First-principles data

## Ag2ZnSiS3Se (space group Cm), in the unit cell of Ag2CdSiS3Se
r²SCAN results
theoretical Eg (direct): 1.145 eV

## Cd3BiClI2 (space group Pm)
r2SCAN+D4+SOC results
theoretical Eg (direct): 0.360 eV

## ordered Cd0.5Hg0.5S0.5Se0.5 (space group R3m)
HSE06 results
theoretical Eg (direct): 0.637 eV

## thortveitite-type cadmium pyrovanadate
LDA results
theoretical Eg (direct): 2.608 eV

## CaYCuS3 (space group C2/m)
HSE06 results
theoretical Eg (direct): 1.631 eV

## beryllium telluride (BeTe) (space group P42/mnm), uniaxial strain ε = -1% along [110]
HSE06 results
theoretical Eg (direct): 2.829 eV
observed: unstrained BeTe (F-43m): smallest direct gap = 4.1 eV (298 K)

## wurtzite boron monophosphide, uniaxial strain ε = +1.6% along [11-20]
GLLB-SC results
theoretical Eg (direct): 3.061 eV
observed: BP (F-43m): smallest direct gap = 4.25 eV (film, photo- and electroreflectance)

## silver tantalate (AgTaO3) (space group C2/m)
HISS results
theoretical Eg (direct): 3.997 eV